Simulation summary

compound & symmetry & case & functional & remark & result & measured \\
\hline
Cd₅HgS₃Se₃ & P3m1, no. 156 & - & DFT-PBEsol & - & softest optical mode frequency at q = 0 (negative if unstable) 17.88 1/cm & - \\
Nb₂W & P-3m1, no. 164 & - & DFT (LDA) & - & density 12.46 g cm⁻³; average nearest-neighbor distance 2.766 Å; cell parameter a 4.534 Å; cell length c 2.766 Å; mean Nb-site bond distance (CN = 8) 2.772 Å & - \\
B₂NP & R3m, no. 160 & (0001)-plane biaxial strain: +1% & DFT (LDA) & - & cell parameter a 2.904 Å; cell length c 14.30 Å; density 3.175 g cm⁻³; average nearest-neighbor distance 1.680 Å; shortest P nearest-neighbour distance 1.847 Å; longest P bond length in the first coordination shell 1.947 Å & - \\
L12 triiron aluminide & - & - & SevenNet-l3i5 (machine-learned potential) & - & V/N 12.1 Å³/atom & - \\
BiInRh₂Sm & I4mm, no. 107 & - & PET-OMat-S (machine-learned potential) & - & softest optical mode frequency at q = 0 (negative if unstable) 42.90 1/cm & - \\
MgO & F-43m & - & SevenNet-l3i5 (machine-learned potential) & - & formation energy from the elements -2.59 eV per atom & MgO (periclase): formation enthalpy -143.81 kcal/mol (single crystal, 298.15 K, macrocrystal) \\
Pb₂SnSr & P4/mmm, no. 123 & at p = 0.5 GPa & PET-MAD-S 1.6 (machine-learned potential) & - & V/N 30.3 Å³/atom & - \\
GaO₇ScSi₂ & C2, no. 5 & - & DFT-PBE & without LO-TO splitting & highest optical phonon frequency at Γ 1096 1/cm & - \\
Ruddlesden-Popper Sr2SnO4 & I4/mmm & +0.8% biaxial strain in the (110) plane & DFT-PBEsol & - & computed bandgap energy 2.71 eV & unstrained Sr2SnO4 (Cmce): optical gap 4.6 eV (roughly, at an unstated temperature, by optical absorption) \\
EuClI & Pnma & - & PBE+U & - & V/N 31.5 Å³/atom & - \\
BiPSe₂Te & - & two-dimensional crystal & DFT-r2SCAN & doubtful & electron affinity 4.64 eV & - \\
FeCo2NiB4 & Pm & -1% biaxial strain in the (010) plane & DFT (LDA) & doubtful & DOS within ~0.2 eV of EF 0.167 states/eV per atom & - \\
Ag₂GePbTe₄ & Ama2, no. 40 & (001) plane strained biaxially by -2.4%, remaining dimensions unchanged & optB88-vdW & - & computed bandgap energy 0.47 eV & - \\
CdHgTe₂ & P3m1, no. 156 & (0001) plane strained biaxially by +2%, remaining dimensions unchanged & PET-OMat-S+D3(BJ) (machine-learned potential) & - & softest optical mode frequency at q = 0 (negative if unstable) 23.78 1/cm & - \\
Cd₃Se₂Te₂Zn & Cmm2, no. 35 & (010)-plane biaxial strain: +1% & DFT-PBEsol & - & direction-averaged hole mass mh (harmonic mean) 0.105 mₑ & - \\
Hg₂SSe & P3m1, no. 156 & - & DFT-PBE & - & V/N 28.9 Å³/atom & - \\
rock salt zirconium nitride & Fm-3m, no. 225 & under uniaxial strain of +2% in the [110] direction & DFT-PBEsol & - & computed bandgap energy 0.00 eV & unstrained ZrN (Fm-3m): band gap 0 eV (a metal, no gap) \\
TiMnN & I-4m2 & - & DFT-PBEsol & - & computed bandgap energy 0.00 eV & - \\
Cu₂EuSb₂ & P4/nmm, no. 129 & - & PBE+U & - & net magnetic moment μ 1.40 Bohr magnetons per atom & - \\
In₂SSe & - & two-dimensional crystal & DFT-PBEsol & doubtful & ionization energy 6.27 eV & - \\
monteponite (cadmium oxide) & - & - & DFT-PBEsol & doubtful & compression modulus 143 GPa & bulk modulus 147 GPa (powder, high-pressure X-ray diffraction) \\
Ge₂N₄Si & Cc, no. 9 & (100)-plane biaxial strain: +3% & GLLB-SC & doubtful & direction-averaged hole mass mh (harmonic mean) 1.575 mₑ & - \\
Li₃Ni₃O₈Ti & C2/c, no. 15 & - & PBE+U & - & formation energy from the elements -1.91 eV per atom & - \\
Tl4C3 & R-3m & - & DFT-PBEsol & - & DOS within ~0.2 eV of EF 0.185 states/eV per atom & - \\